Computed values

| crystal | symmetry | system | functional | remark | result | experimental value |
|---|---|---|---|---|---|---|
| Sc4Nb5C4N5 | No. 164 | spin-orbit: if heavy | linear response in r2SCAN | - | electron-phonon coupling constant λ 0.98 | - |
| BaAu2GeS4 | I222 | - | r²SCAN | - | crystallographic density D_x 5.97 g/cc; decomposition energy ΔE_d (compound minus competing phases) 12 meV per atom; cohesive energy 3.95 eV/atom | - |
| CsHgScSe3 | No. 63 | gap: HSE06, wavelength: 589, thickness: 500 | r2SCAN with independent particles and HSE06's gap, where absorption reaches 1 per μm | - | absorption onset (α = 1 μm⁻¹) 2.42 eV | - |
| Pb3MoO6 (011) | No. 11 | - | r²SCAN | - | surface energy σ 0.32 J/m^2 | - |
| SrCaTa2Nb2O12 | No. 147 | - | G0W0 from r2SCAN | - | computed E_g,dir − E_g (G0W0, no excitonic effects) 0.00 eV | - |
| FeCoNi2 | No. 63 | - | phonons alone in PBEsol, with the spins held in order, at 300 K | - | mean free path of conduction electrons at room temperature limited by lattice vibrations alone 59.2 nm; ρ_ph(300 K) 2.69 μΩ-cm | - |
| Sc2HfO5 | No. 12 | - | HSE06 | - | computed E_g 5.37 eV | - |
| La4IrO7 (111) | No. 12 | - | r²SCAN | - | surface energy σ 0.88 J/m^2 | - |
| Ba2Mg(BO3)2 | No. 166 | - | r2SCAN0 | - | cell volume per atom 12.3 Å3/atom | volume 12.38 Å³/atom (diffraction) |
| TaNbSiTe4 | P21/c | temperature: 300 | Boltzmann equation in r2SCAN+rVV10 | - | mean phonon Γ/ω (r2SCAN+vdW, 300 K) 0.6 %; relative coherence contribution to the lattice thermal conductivity at room temperature (BTE, r2SCAN) 2.00 % | - |
| Li4CuAgSb2 (112) | No. 122 | - | r2SCAN+rVV10 | may be polar | surface energy σ 0.66 J/m^2 | - |
| MgCd3Sb8 | C222 | temperature: 300, bands: hse06, carriers: holes, doping: 19 | strained cells' stresses (r2SCAN+rVV10) | - | longitudinal elastic stiffness given to AMSET 56 GPa | - |
| Zn2AlPN4 | Pmn21 | - | a calculation of effective masses (r2SCAN on HSE06's structure, without spin-orbit coupling) | - | electron DOS mass 0.34 m0; hole density-of-states effective mass 2.10 m0; mean hole effective mass m_h* 1.31 m0; smallest splitting between the lowest and next conduction bands near the conduction band minimum 1.83 eV; electron effective mass in the lightest direction 0.35 m0; heaviest principal electron mass 0.35 m0 | - |
| Hf3InB4 | P-6m2 | - | Meep, on r2SCAN | - | dense-line contrast of the mask 96.8 %; reticle-induced offset in best focus between two pitches 5.7 nm | - |
| Ni2Pd3 | No. 129 | - | r²SCAN | - | avg. screening shift (Ni 2p3/2) -0.91 eV | - |
| PH7ClF3 | P1 | - | r2SCAN+rVV10 | - | computed E_g 5.54 eV | - |